Computed values

According to MVS, Hf2ZrTaW4Si4 in Amm2 ((1+1) SL) has a calculated bandgap energy of 0.00 eV.

When IrGe (Pnma) is measured, the band gap is 0 eV (a metal, no gap). At the LDA level, IrGe in Pnma shows a calculated bandgap energy of 0.00 eV.